Ti4AsN2S in P-6m2 was studied in MACE-MPA-0 (machine-learned potential), where its volume equals 12.5 Å³/atom.
ordered TiSi0.5Ge0.5 in Pm was studied in DFT (LDA), where its volume equals 14.6 Å³/atom.
Within DFT-r2SCAN, Y2Zr4Pt5Rh in I4/mmm is found to have a volume of 19.6 Å³/atom.
ScAlSi in P-62m was studied in PET-OMAD-S (machine-learned potential), where its volume equals 16.8 Å³/atom.
PbCu2O3 in Cmmm was studied in r2SCAN-L, where its volume equals 13.8 Å³/atom.
Measurements on Li3Sb (P63/mmc) find a volume of 19.88 Å³/atom (diffraction). Within DFT-r2SCAN, hexagonal lithium antimonide in P63/mmc is found to have a volume of 19.9 Å³/atom.
Experiment gives TiO2 (Pnma) a volume of 11.43 Å³/atom (diffraction). Within DFT-PBEsol, ramsdellite-type titanium dioxide is found to have a volume of 11.3 Å³/atom.
Within DFT-PBEsol, Rb4CdP2 in R-3m is found to have a volume of 39.1 Å³/atom.
Within DFT-PBEsol, Al2SnSe in I-42d (+3% biaxial strain in the (110) plane) is found to have a volume of 27.8 Å³/atom.
Experimentally, unstrained BaF2 (Fm-3m) has a volume of 19.86 Å³/atom (diffraction). cubic BaF2 in Fm-3m (-1.6% biaxial strain in the (110) plane) was studied in optB88-vdW, where its volume equals 19.4 Å³/atom.
Al2B5N6P in R3m ((0001) plane strained biaxially by +1.5%) was studied in DFT-PBEsol, where its volume equals 8.1 Å³/atom.
Rh2AgIn3 in P4/mmm was studied in DFT-r2SCAN, where its volume equals 17.6 Å³/atom.